DFT results

B2 cesium auride by DFT (LDA) → average volume per atom 33.4 Å^3/atom; vs measured: volume = 38.71 Å³/atom (diffraction)
CaCl2-type calcium bromide [Pnnm, orthorhombic] by DFT (LDA) → average volume per atom 30.3 Å^3/atom; vs measured: volume = 32.74 Å³/atom (diffraction)
orthorhombic indium(I) bromide [Cmcm, orthorhombic] by DFT (LDA) → average volume per atom 29.1 Å^3/atom; vs measured: volume = 32.67 Å³/atom (diffraction)
YVAl6 [I4mm] by PET-OMat-S (machine-learned potential) → average volume per atom 17.2 Å^3/atom